Simulation summary

InAl2P3 [P3m1]
functional: DFT (PBE)
volume: 22.6 Å³ per atom

karrooite (magnesium dititanate) [Cmcm, orthorhombic], +0.5% biaxial strain in the (001) plane
functional: rigid-ion Morse (force field)
volume: 11.7 Å³ per atom
measured: unstrained MgTi2O5 (Cmcm): volume = 11.37 Å³/atom (diffraction)

antimony sulfide (Sb2S3) [R-3m, rhombohedral]
functional: vdW-DF2
volume: 28.0 Å³ per atom
measured: Sb2S3 (Pnma): volume = 24.25 Å³/atom (diffraction)

As1 Ge1 Hg1 N1 [P3m1, trigonal]
functional: DFT (PBE)
volume: 20.7 Å³ per atom

Cd1 O8 W2 Zn1 [P2, monoclinic], -0.8% biaxial strain in the (100) plane
functional: DFT (PBE)
volume: 12.2 Å³ per atom

Cd1 P1 Sb1 Sn1 [R3m, rhombohedral], at 4 GPa
functional: DFT (PBEsol)
volume: 27.9 Å³ per atom

C2 Fe1 Mn7 [P4/mmm, tetragonal]
functional: DFT-LDA
remark: doubtful
volume: 9.8 Å³ per atom

Ga2S3 [Imm2]
functional: WC
volume: 21.2 Å³ per atom
measured: Ga2S3 (Cc): volume = 21.34 Å³/atom (294 K, diffraction)

hexagonal gallium(III) nitride
functional: DFT (PBE)
volume: 11.8 Å³ per atom
measured: volume = 11.52 Å³/atom (diffraction)

scheelite-type hafnium orthosilicate [I41/a, tetragonal]
functional: DFT (PBE)
volume: 10.0 Å³ per atom
measured: HfSiO4 (I41/amd): volume = 10.73 Å³/atom (diffraction)

LiBiZr2O6 [P4/mmm]
functional: MACE-MPA-0 (machine-learned potential)
volume: 14.4 Å³ per atom

KTO (KTaO3) [Pm-3m, cubic], -2% biaxial strain in the (001) plane
functional: DFT (PBEsol)
volume: 12.2 Å³ per atom
measured: unstrained KTaO3 (Pm-3m): volume = 12.69 Å³/atom (298 K, diffraction)

Ba1 Cd1 F1 P1 [P4/nmm, tetragonal]
functional: RPBE
volume: 24.1 Å³ per atom

Rh2O3 [R-3c], +3% biaxial strain in the (0001) plane
functional: r2SCAN+D3(BJ)
volume: 10.7 Å³ per atom

Be1 Cd1 S1 Se1 [P3m1, trigonal]
functional: PET-MAD-S 1.6+D3(BJ) (machine-learned potential)
volume: 20.6 Å³ per atom

Ba1 O9 Sr2 Ti3 [P4/mmm, tetragonal]
functional: DFT (PBEsol)
volume: 12.1 Å³ per atom

B1 In1 N2 [R3m, rhombohedral], at 2.5 GPa
functional: DFT (PBEsol)
volume: 10.2 Å³ per atom

Ge3 Si1 [Pmn21, orthorhombic], -0.75% uniaxial strain along [001]
functional: Tersoff (force field)
volume: 21.8 Å³ per atom

wurtzite zinc telluride
functional: DFT (r2SCAN)
volume: 28.6 Å³ per atom
measured: volume = 27.59 Å³/atom (diffraction)

Ag1 Co1 Cu2 [R3m, rhombohedral]
functional: EAM (force field)
volume: 13.3 Å³ per atom

Pt3NiGeSi3 [Pm], at 16 GPa
functional: PET-OMat-S (machine-learned potential)
volume: 13.8 Å³ per atom

nickel germanide (NiGe) [Pm-3m, cubic]
functional: SCAN
volume: 12.4 Å³ per atom
measured: NiGe (Pnma): volume = 13.40 Å³/atom (diffraction)

Cr1 Fe2 Hf1 [P4/mmm, tetragonal]
functional: PW91
volume: 13.2 Å³ per atom

Al2 Co1 Cu1 [P4/mmm, tetragonal]
functional: DFT (PBE)
volume: 12.5 Å³ per atom

cubic double perovskite Sr2CaWO6
functional: DFT (PBEsol)
volume: 14.0 Å³ per atom
measured: Sr2CaWO6 (P21/c): volume = 13.84 Å³/atom (293 K, diffraction)

Al5 Co1 Rh4 [P4/m, tetragonal], at 10 GPa
functional: DFT (PBEsol)
volume: 12.2 Å³ per atom

Cs2 Hg1 Se1 [Fm-3m, cubic]
functional: DFT (PBEsol)
volume: 37.8 Å³ per atom

Ba3 Ni4 Si16 [I4/mmm, tetragonal]
functional: DFT (PBE)
volume: 17.6 Å³ per atom

epsilon-InSe [P-6m2]
functional: PBE+D3(BJ)
volume: 29.0 Å³ per atom

Br3 Cd2 Cl3 Cs2 [Pmm2, orthorhombic]
functional: DFT (r2SCAN)
volume: 31.6 Å³ per atom

galena (lead(II) sulfide) [Fm-3m, cubic], -1% biaxial strain in the (001) plane
functional: DFT (PBE)
volume: 26.6 Å³ per atom
measured: unstrained PbS (Fm-3m): volume = 25.86 Å³/atom (120 K, diffraction)

Ag5NiSn2 [Pmm2], at 3 GPa
functional: DFT-LDA
volume: 16.2 Å³ per atom